First-principles data

crystal & symmetry & case & functional & remark & highest Γ-point phonon frequency [1/cm] & observed \\
\hline
BaSrTi2O6 & P4mm & - & PBE & without LO-TO splitting & 766 & - \\
InGaAs2 & P3m1 & - & PBE+D3(BJ) & without LO-TO splitting & 243 & - \\
marcasite-type FeSe2 & Pnnm & -1% biaxial strain in the (010) plane & SevenNet-l3i5 (machine-learned potential) & without LO-TO splitting & 319 & - \\
hexagonal Zr6AlSiC4 & P-6m2, No. 187 & - & MACE-MPA-0 (machine-learned potential) & without LO-TO splitting & 588 & - \\
tetragonal Sn2HgN2 & P4mm, No. 99 & - & PET-OMAD-S (machine-learned potential) & without LO-TO splitting & 461 & - \\
GaN & - & (0001) biaxial strain, ε_∥ = +1%, ε_⊥ = 0 & PBEsol & without LO-TO splitting & 663 & unstrained GaN (P63mc): highest zone-centre phonon = 692 cm⁻¹ (300 K, inelastic x-ray scattering) \\
cubic perovskite CsCdF3 & - & - & PBEsol & without LO-TO splitting & 368 & - \\
trigonal ordered Cd0.375Zn0.625S & P3m1, No. 156 & - & Stillinger-Weber (force field) & without LO-TO splitting & 456 & - \\
rhombohedral NiAl & R-3m, No. 166 & - & PBEsol & without LO-TO splitting & 357 & - \\
wurtzite ZnS & - & uniaxial [0001] strain of +2.25% & PET-OMat-S+D3(BJ) (machine-learned potential) & without LO-TO splitting & 326 & unstrained ZnS (F-43m): highest zone-centre phonon = 277 cm⁻¹ (Raman scattering at room temperature) \\
wurtzite InN & P63mc & +1.5% biaxial strain in the (0001) plane & PBEsol & without LO-TO splitting & 546 & InN (F-43m): highest zone-centre phonon = 457 cm⁻¹ (film, Raman scattering) \\
L10 PtZn & P4/mmm & - & SevenNet-l3i5 (machine-learned potential) & without LO-TO splitting & 184 & - \\
Ga3P2As & P3m1 & - & GFN1-xTB (tight binding) & without LO-TO splitting & 328 & - \\
B2 NbRu & Pm-3m & - & PET-OMat-S (machine-learned potential) & without LO-TO splitting & 130 & - \\
tetragonal KCuTiN2 & P-4m2, No. 115 & under biaxial strain of +1% in the (001) plane & PBEsol & without LO-TO splitting & 530 & - \\
cubic RbPbI3 & Pm-3m, No. 221 & at 2 GPa & PET-OMat-S (machine-learned potential) & without LO-TO splitting & 106 & - \\